DFT results

Zr₂InAl(100) surface (I-4m2), 10.4 Å thin film | DFT-LDA | work function 4.1 eV
BaZn₂Bi₂(10-11) surface (P-3m1), 10.8 Å thin film | DFT (PBEsol) | surface energy 0.3 J/m²
PtNiCuRu (Imm2) | r2SCAN-L (remark: doubtful: it includes the strain energy of another functional's geometry) | energy of formation 0.1 eV per atom
Mg₂Zn₃S₃Te₂ (R3m) | DFT (PBEsol) | elastic constant C13 35.16 GPa | elastic constant C33 90.86 GPa | elastic constant C44 17.27 GPa | Poisson's ratio (Hill average) 0.329 | longitudinal speed of sound in a polycrystal 4.526 km/s | transverse speed of sound in a polycrystal 2.284 km/s
EuGa₄(100) surface (I4/mmm), 8.6 Å thin film | DFT (r2SCAN) | work function 4.0 eV
Ti₄Ag₂Al₉Fe (Cmmm), middle impurity pair | rMS-RPBEl (remark: doubtful: it includes the strain energy of another functional's geometry) | interaction energy of the pair (negative for attraction) 0.136 eV
La₆SnP₂Se₃ (P-1), neutral selenium interstitial (Seᵢ), 36-atom cell, chemical potentials of the pure elements | DFT (PBEsol) (remark: doubtful: this method may have relaxed the cell to another structure than the given one) | defect formation energy -0.1 eV
BaSnNb2O8 (C2/m), (100) surface, 9.0 Å film | HSE03 | calculated band gap 2.6 eV
Zn3V2O8 (Cmce), Ag substituting for Zn (site 2 of 2), 1 in 6 | hybrid DFT (HSE06) | substitution energy 3.9 eV
TiNb₃C₂P₂ (P3m1) | DFT (r2SCAN) | lattice constant a 3.277 Å | lattice constant c 11.51 Å
Ta₂WMoS₈ (P-6m2) | HSE06+D3(BJ) | density of states within about 0.4 eV of the Fermi level 0.264 states/eV per atom
GaAl2As3 (Cm) | DFT (PBEsol) | hole mass (harmonic mean over directions) 0.182 m_e
4H-NbSe₂ | r2SCAN+D3(BJ) | density of states within about 0.4 eV of the Fermi level 0.709 states/eV per atom
Hf4ZrTiN6 (P3), neutral N vacancy, 36-atom cell, from the pure elements | hybrid DFT (HSE06) (remark: doubtful: it includes the strain energy of another functional's geometry) | defect formation energy 3.3 eV
NbV₂ (Fd-3m), neutral interstitial hydrogen (Hᵢ), 24 atoms per supercell | hybrid DFT (HSE06) | density of states within about 0.4 eV of the Fermi level 0.948 states/eV per atom
bcc V(111) surface, 7.7 Å thin film | DFT-LDA | calculated band gap 0.0 eV [measured: bulk V (Im-3m): band gap = 0 eV (a metal, no gap)]
In₂Ga₃AlSb₆ (P-4m2), germanium dopant on an antimony site (Ge(Sb)) (site 1 of 3), 1-in-12 replacement | DFT (r2SCAN) | lattice constant a 4.416 Å | lattice constant c 18.74 Å | mean distance from the doped site to its 4 nearest neighbours 2.493 Å | change in volume per atom -1.799 %
Sr₃Ag₂Zn₂P₄ (P-3m1), tellurium dopant on a phosphorus site (Te(P)) (3-fold site), 1-in-12 replacement | DFT (PBEsol) | substitution energy 0.5 eV
RuCoCuAl (F-43m) | DFT (r2SCAN) (remark: doubtful: it includes the strain energy of another functional's geometry) | energy of formation -0.1 eV per atom
Pd₂ZnIn (P4/mmm), cadmium dopant on an indium site (Cd(In)), 1-in-8 replacement | GAM (remark: doubtful: it includes the strain energy of another functional's geometry) | substitution energy 0.2 eV
MoReS₄ (Cm), free-standing 2D crystal, layer count 1 | r2SCAN+rVV10+SOC | electron affinity 4.5 eV
SnSi₅C₆ (Pmm2), neutral tin vacancy defect (Vac(Sn)), 48 atoms per supercell | HSEsol | calculated widest gap near the Fermi level 1.491 eV | calculated gap between filled and empty levels 1.491 eV | net spin moment of the cell 2 μB | largest spin moment on one atom 0.496 μB
ZrAu (P4/nmm), (101) surface, 12.2 Å film | DFT (r2SCAN) | surface energy 2.0 J/m²
CuZnBi (Cmcm), sheet, 2 layers | rVV10 (remark: doubtful: the k-mesh, or the interpolation on it, may be too coarse) | cleavage energy 0.5 J/m²
Ni₆AuZn₅(001) surface (P2/m), 18.7 Å thin film | vdW-DF-cx | calculated band gap 0.0 eV
Sc₃VRu₄ (P4/mmm), niobium dopant on a scandium site (Nb(Sc)) (14-fold site), 1-in-12 replacement | r2SCAN+SOC (remark: doubtful: it includes the strain energy of another functional's geometry) | substitution energy -0.2 eV
La₂ScGe₂, film with its surfaces parallel to the (100) planes, slab thickness of about 8 Å, indexed in the ordered cell, La atoms nearest the surface replaced with Y | MS0 | work function 2.9 eV
CaRuGa₂ (R-3m) | hybrid DFT (HSE06) | density of states within about 0.4 eV of the Fermi level 0.394 states/eV per atom
L12 MnNi₃ (Pm-3m), molybdenum dopant on a nickel site (Mo(Ni)), 4.17% Mo doping | DFT (PBEsol) (remark: doubtful: the average over energy may be far from the value at the Fermi level itself, and can even change the other way) | density of states within about 0.4 eV of the Fermi level 1.061 states/eV per atom | spin polarisation near the Fermi level 12.05 %
HfZrTiSe6 (Cm) | MS-B86bl (remark: doubtful: it includes the strain energy of another functional's geometry) | energy of mixing from Zr2TiSe6 and Hf2TiSe6 in the C2/m structure 0.100 meV/atom
Mg4Pt2PdAu (R-3m), Cu substituting for Pt, 1 in 8 | hybrid DFT (HSE06) | density of states within about 0.4 eV of the Fermi level 0.274 states/eV per atom
Pd₄Cu₃Ga (I4/mmm), neutral palladium antisite on the gallium site (Pd(Ga)), 32-atom cell, chemical potentials of the pure elements | MACE-MPA-0 (machine-learned potential) | defect formation energy 2.0 eV